First-principles data

With PBE+D3(BJ), we obtain for GeSSe (P3m1) (remark: without LO-TO splitting) a highest-frequency Γ mode without LO–TO splitting of 353 cm⁻¹. With PET-MAD-S 1.6 (machine-learned potential), we obtain for Al₂AsSb (P4̄m2) (-1% strain applied along the [110] axis) (remark: without LO-TO splitting) a highest-frequency Γ mode without LO–TO splitting of 359 cm⁻¹. With PBE, we obtain for BaSnHf₂O₆ (P4/mmm) (remark: without LO-TO splitting) a highest-frequency Γ mode without LO–TO splitting of 741 cm⁻¹. With PET-OMat-S (machine-learned potential), we obtain for Sr₂MnCoO₆ (P4/mmm) (remark: without LO-TO splitting) a highest-frequency Γ mode without LO–TO splitting of 486 cm⁻¹. With PBEsol, we obtain for Hf₂NbO₆ (P3̄m1) (remark: without LO-TO splitting) a highest-frequency Γ mode without LO–TO splitting of 588 cm⁻¹. Calculations on ZrNbSi₂ (Pmmm) (pressure: 5 GPa) with PBE (remark: without LO-TO splitting) yield a highest-frequency Γ mode without LO–TO splitting of 399 cm⁻¹. Calculations on BaCaMg₂Zn₂ (Amm2) with MACE-MPA-0 (machine-learned potential) (remark: without LO-TO splitting) yield a highest-frequency Γ mode without LO–TO splitting of 241 cm⁻¹. Calculations on Mg6Zn2PN (P4/mmm) with PET-OMat-S (machine-learned potential) (remark: without LO-TO splitting) yield a highest-frequency Γ mode without LO–TO splitting of 650 cm⁻¹. With r2SCAN, we obtain for zinc-blende HgSe (F-43m) (-1.2% biaxial strain in the (111) plane) (remark: without LO-TO splitting) a highest-frequency Γ mode without LO–TO splitting of 120 cm⁻¹. Experiment gives unstrained HgSe (F-43m) a highest zone-centre phonon of 132 cm⁻¹ (far-infrared reflectivity). Calculations on InGaN₂ (R3̄m) with optB88-vdW (remark: without LO-TO splitting) yield a highest-frequency Γ mode without LO–TO splitting of 527 cm⁻¹. With PBEsol, we obtain for lithium scandate (I4₁/amd) (remark: without LO-TO splitting) a highest-frequency Γ mode without LO–TO splitting of 510 cm⁻¹. With PBE, we obtain for Ge3SiO8 (P2) (+4.5% uniaxial strain along [100]) (remark: without LO-TO splitting) a highest-frequency Γ mode without LO–TO splitting of 757 cm⁻¹.